{"formula": "filled skutterudite LaRu₄P₁₂", "case": "-0.5% biaxial strain in the (001) plane", "xc": "DFT (PBEsol)", "density [g cm⁻³]": 5.891, "average nearest-neighbour interatomic distance [Å]": 2.343, "shortest center-to-vertex distance in the P coordination polyhedron [Å]": 2.280, "largest P–ligand distance in the first coordination shell [Å]": 2.345, "ε_⊥ (normal to the (001) plane) [%]": 0.355}
{"formula": "NaMgF₃", "sg": "Pnma, no. 62", "case": "+1.5% uniaxial strain along [100]", "xc": "SevenNet-l3i5 (machine-learned potential)", "total energy per atom referenced to zero strain [meV atom⁻¹]": 0.845, "uniaxial stress (+ tensile, − compressive) [GPa]": 1.546}
{"formula": "Cs₄HfSnCl₁₂", "sg": "R3̄m, no. 166", "xc": "DFT (PBE)", "remark": "doubtful: it includes the strain energy of another functional's geometry", "heat of formation [eV/atom]": -1.81}
{"formula": "ZrTi3O8", "sg": "P-4m2", "case": "+2.4% biaxial strain in the (001) plane", "xc": "PET-MAD-S 1.6+D3(BJ) (machine-learned potential)", "total energy per atom referenced to zero strain [meV atom⁻¹]": 11.95, "avg. in-plane stress (+ = tension) [GPa]": 6.679}
{"formula": "Al₆P₅N", "sg": "P31m, no. 157", "case": "+1.2% biaxial strain in the (0001) plane", "xc": "PET-OMAD-S (machine-learned potential)", "volume [Å³ per atom]": 18.6}
{"formula": "B1 AgBr", "case": "started as P21/m", "xc": "r2SCAN meta-GGA", "bulk modulus [GPa]": 45, "lab value": "bulk modulus 40.6 GPa (rock salt, single crystal, from stiffness constants)"}
{"formula": "ordered Sn₀.₅Si₀.₅O₂", "sg": "Cmmm, no. 65", "case": "+1.6% uniaxial strain along [100]", "xc": "DFT (PBEsol)", "lowest zone-center optical phonon frequency (negative if imaginary) [cm^-1]": 144.2, "direction-averaged optical dielectric constant": 4.112}
{"formula": "TiVO4", "sg": "Pc", "case": "+3% biaxial strain in the (010) plane", "xc": "DFT (PBEsol)", "magnetization M [μB per atom]": 0.17}
{"formula": "K₂AgGaCl₆", "sg": "Fm3̄m, no. 225", "case": "-1% biaxial strain in the (111) plane", "xc": "HSE06@PBE", "calculated E_g [eV]": 2.04}
{"formula": "ordered Ga₀.₅Al₀.₅As₀.₅Sb₀.₅", "sg": "Pm, no. 6", "xc": "DFT (PBE)", "volume [Å³ per atom]": 26.8}
{"formula": "NbSSe", "sg": "R3m, no. 160", "xc": "DFT (PBE)", "remark": "doubtful: it includes the strain energy of another functional's geometry", "heat of formation [eV/atom]": -0.95}
{"formula": "NbP", "sg": "I4₁md, no. 109", "xc": "SevenNet-l3i5 (machine-learned potential)", "C44 [GPa]": 100.1, "ν (Hill average)": 0.278, "polycrystalline P-wave velocity [km s⁻¹]": 7.162, "transverse acoustic velocity v_T in polycrystalline form [km s⁻¹]": 3.970, "elastic-constant Debye temperature T_D [K]": 521.2, "lab value": "C44 109 GPa (tetragonal non-centrosymmetric, single crystal, 77 K, ultrasound pulse-echo)"}
{"formula": "cubic BP", "case": "-1% uniaxial strain along [110]", "xc": "GFN1-xTB (tight binding)", "remark": "without LO-TO splitting", "maximum zone-center phonon frequency (no LO-TO splitting) [cm^-1]": 794, "lab value": "unstrained BP (zinc blende, F-43m): highest zone-centre phonon 794 cm⁻¹ (300 K, Raman scattering)"}
{"formula": "PtPdSi₂", "sg": "Pmc2₁, no. 26", "case": "+1.2% biaxial strain in the (010) plane", "xc": "r2SCAN meta-GGA", "largest Si–ligand distance in the first coordination shell [Å]": 2.859, "ε_⊥ (normal to the (010) plane) [%]": -1.135}
{"formula": "Mg₃CuZn₂O₆", "sg": "P3m1, no. 156", "xc": "MACE-MPA-0 (machine-learned potential)", "arithmetic mean of the Voigt and Reuss shear moduli [GPa]": 37.83, "Young's modulus (Voigt–Reuss–Hill average) [GPa]": 103.2, "C11 [GPa]": 191.8, "C12 [GPa]": 112.1, "C13 [GPa]": 96.69, "C33 [GPa]": 154.0}
{"formula": "MoReTe4", "sg": "P-6m2", "xc": "r2SCAN meta-GGA", "magnetization M [μB per atom]": 0.16}
{"formula": "ordered Ta₀.₅Nb₀.₅AsO₅", "sg": "Pm, no. 6", "xc": "DFT (PBEsol)", "remark": "doubtful: the gap is so narrow that the bands may be crossed or inverted", "calculated E_g [eV]": 0.10}
{"formula": "YInN2", "sg": "P3m1", "case": "on the lattice of ScInN2", "xc": "DFT (PBE)", "average nearest-neighbour interatomic distance [Å]": 2.132, "average Y-site bond length (4 nearest neighbors) [Å]": 2.172}
{"formula": "Sr₂NbGaO₆", "sg": "Fm3̄m, no. 225", "xc": "MACE-MPA-0 (machine-learned potential)", "heat of formation [eV/atom]": -2.80}
{"formula": "ordered W₀.₅Mo₀.₅Ge₀.₅Si₁.₅", "sg": "Amm2, no. 38", "xc": "DFT (PBEsol)", "volume [Å³ per atom]": 13.7}
{"formula": "polar orthorhombic ZrO₂", "case": "-0.8% uniaxial strain along [001]", "xc": "DFT (PBE)", "lowest zone-center optical phonon frequency (negative if imaginary) [cm^-1]": 118.8, "direction-averaged optical dielectric constant": 5.458, "static refractive index n(0) averaged over directions": 2.336, "lab value": "unstrained ZrO2 (phase not stated): electronic permittivity 4.8 (from refractive index squared), refractive index 2.19 (average index)"}
{"formula": "CaCdCr₄O₈", "sg": "Pmmn, no. 59", "xc": "r2SCAN meta-GGA", "magnetization M [μB per atom]": 0.00}
{"formula": "CoNi₄Cu₅", "sg": "P6̄m2, no. 187", "case": "-0.75% biaxial strain in the (0001) plane", "xc": "rev-vdW-DF2", "remark": "doubtful", "D(E) averaged from about 0.2 eV below to about 0.2 eV above E_F [states/eV per atom]": 1.142, "total energy per atom referenced to zero strain [meV atom⁻¹]": 1.590, "avg. in-plane stress (+ = tension) [GPa]": -3.099}
{"formula": "RuCo₃", "sg": "R3̄m, no. 166", "case": "-1% biaxial strain in the (0001) plane", "xc": "optB88-vdW", "D(E) averaged from about 0.2 eV below to about 0.2 eV above E_F [states/eV per atom]": 1.365, "mean carrier speed at the Fermi energy [10⁵ m/s]": 3.094, "DOS spin polarization near E_F [%]": -30.10, "maximum spin magnetic moment on a single atom [Bohr magnetons]": 1.541}
{"formula": "TiSi3O8", "sg": "I-42d", "case": "I-4 order", "xc": "r2SCAN meta-GGA", "density [g cm⁻³]": 1.956, "average nearest-neighbour interatomic distance [Å]": 1.624, "unit cell dimension a [Å]": 7.604, "c-axis length [Å]": 15.28}
{"formula": "KScZr₂O₆", "sg": "Amm2, no. 38", "xc": "TPSS", "m_h* (harmonic average over directions) [m₀]": 1.803}
{"formula": "SnC", "sg": "P63mc", "case": "at 8 GPa", "xc": "HSE06@PBE", "calculated E_g [eV]": 2.05}
{"formula": "ordered Zr₀.₂Ti₀.₈N", "sg": "I4/m, no. 87", "xc": "MACE-MPA-0 (machine-learned potential)", "arithmetic mean of the Voigt and Reuss shear moduli [GPa]": 136.8, "Young's modulus (Voigt–Reuss–Hill average) [GPa]": 346.1, "C11 [GPa]": 466.6, "C12 [GPa]": 146.7, "C13 [GPa]": 120.3, "C33 [GPa]": 501.2}
{"formula": "ordered In₀.₂₅Ga₀.₅Al₀.₂₅Sb", "sg": "R3m, no. 160", "case": "-1% uniaxial strain along [11-20]", "xc": "DFT-LDA", "volume [Å³ per atom]": 29.3}
{"formula": "LuGaO₃", "sg": "C2/m, no. 12", "xc": "SevenNet-0 (machine-learned potential)", "bulk modulus [GPa]": 132}
{"formula": "ScPb₂VO₆", "sg": "P4/mmm, no. 123", "xc": "PET-OMat-S (machine-learned potential)", "volume [Å³ per atom]": 13.0}
{"formula": "Y2ScGaN4", "sg": "R3m", "case": "on the lattice of Y2ScInN4", "xc": "r2SCAN+rVV10", "m_h* (harmonic average over directions) [m₀]": 0.688}